Mg₂CdO₃ [C2/m] ((100) biaxial strain, ε = -1.5%) was studied in PBEsol, where its a equals 13.75 angstrom, its b equals 3.049 angstrom, its c-axis length equals 6.168 angstrom, its density equals 5.518 g/cm^3, its mean nearest-neighbour distance equals 2.118 angstrom and its minimum first-shell distance around Cd equals 2.263 angstrom.
ordered K₁.₅Li₀.₅O [Pn-3m] was studied in PBEsol, where its electron effective mass equals 0.42 m_0.
AlN (aluminum nitride) [P6₃/mmc] (starting prototype: NiAs) was studied in PBE+D3(BJ) (remark: doubtful: it includes the strain energy of another functional's geometry), where its heat of formation equals -1.24 eV/atom. Experiment gives AlN (P63mc) a formation enthalpy of -318 kJ/mol (298 K, Kubaschewski thermochemical tables).
Within PBE+D3(BJ), HfZrS2TeSe [Pm] (-2.4% biaxial strain in the (001) plane) is found to have a strain energy of 11.16 meV/atom and a half-trace of the in-plane stress tensor (compression negative) of -2.940 GPa.
Li₂AuAgSn₂ [P-6m2] was studied in PET-OMAD-S (machine-learned potential), where its bulk elastic modulus equals 63 GPa.
Within r2SCAN, CrB-type tungsten monoboride (under uniaxial strain of +0.75% in the [001] direction) is found to have an electronic DOS in a window of about ±0.2 eV centered on the Fermi energy of 0.368 states/eV per atom, a mean Fermi velocity ⟨v_F⟩ of 7.054 10⁵ m/s, a strain energy of 0.771 meV/atom and a σ (uniaxial, tension positive) of 3.283 GPa.
ordered Si₀.₅Ge₀.₅C₇ [Imm2] ((100) biaxial strain, ε = +0.75%) was studied in HSE06@PBE, where its calculated E_g equals 2.37 eV.
Within PBEsol, Ti2Ta2Al5Ni [P4mm] is found to have an atomic volume of 15.2 Å³ per atom.
K2Be2AsBi [P-6m2] was studied in PBE, where its atomic volume equals 26.7 Å³ per atom.
Within HSE06@PBE, a sheet of HfPtSe₂Te₂ (biaxial strain ε_∥ = +1.5%) (remark: doubtful) is found to have an E_vac − E_VBM of 5.17 eV.
wurtzite GaN [P63mc] (+3% biaxial strain in the (0001) plane, other dimensions held) was studied in Tersoff (force field), where its strain energy equals 29.89 meV/atom and its half-trace of the in-plane stress tensor (compression negative) equals 13.13 GPa.
Within r2SCAN, CoAuInBi [Pmn21] is found to have an a of 3.425 angstrom, a b of 7.111 angstrom, a c-axis length of 6.733 angstrom, a density of 11.74 g/cm^3, a mean nearest-neighbour distance of 2.654 angstrom and a minimum first-shell distance around Au of 2.746 angstrom.
HfTaCN [P3m1] was studied in PET-OMat-S (machine-learned potential), where its atomic volume equals 11.8 Å³ per atom.
Within PBE, Ta₃Mo₃C₄Si₂ [P-3m1] is found to have an electronic DOS in a window of about ±0.4 eV centered on the Fermi energy of 0.540 states/eV per atom.
Fe₈Ni₃Si₅ [Pm-3m] was studied in PBE, where its magnetization M equals 0.43 Bohr magnetons per atom.
SnGe3Si2N8 [Pm] (+1% biaxial strain in the (001) plane) was studied in PBEsol, where its strain energy equals 2.244 meV/atom and its half-trace of the in-plane stress tensor (compression negative) equals 3.087 GPa.
ordered Sc₀.₆In₀.₂Al₀.₂N [I4mm] ((110) biaxial strain, ε = +2%) was studied in PBE, where its electron effective mass equals 0.26 m_0.
Within r2SCAN, PtPd3Ge2Si2 [Pm] (remark: doubtful: it includes the strain energy of another functional's geometry) is found to have a heat of formation of -0.50 eV/atom.
Within r2SCAN, TlFeVF6 [Imma] is found to have a magnetization M of 0.00 Bohr magnetons per atom.
Within PBE, ordered TiSi₀.₅Ge₀.₅ [C2/m] (-3.6% equibiaxial strain in (010), other strain components zero) is found to have an electronic DOS in a window of about ±0.2 eV centered on the Fermi energy of 0.482 states/eV per atom, a strain energy of 38.17 meV/atom and a half-trace of the in-plane stress tensor (compression negative) of -11.99 GPa.
Within LDA, CaZrMn₂Co₂ [Imm2] is found to have a magnetization M of 0.63 Bohr magnetons per atom.
Within PET-OMat-S (machine-learned potential), ordered Ga₀.₅Al₀.₅As₀.₂₅Sb₀.₇₅ [R3m] (under uniaxial strain of -2.25% in the [0001] direction) (remark: without LO-TO splitting) is found to have a highest phonon wavenumber at q = 0 (without LO–TO splitting) of 330 cm⁻¹.
Within PBE+D3(BJ), tellurium-I (under uniaxial strain of +0.75% in the [11-20] direction) is found to have a ⟨ε_⊥⟩ of -0.209 %.
Within PBE, HfCoNiSi₂ [I-4m2] is found to have an a of 3.735 angstrom, a c-axis length of 9.696 angstrom, a density of 8.650 g/cm^3, a mean nearest-neighbour distance of 2.382 angstrom, a minimum first-shell distance around Co of 2.257 angstrom and a d_max from Co to its first coordination shell of 2.257 angstrom.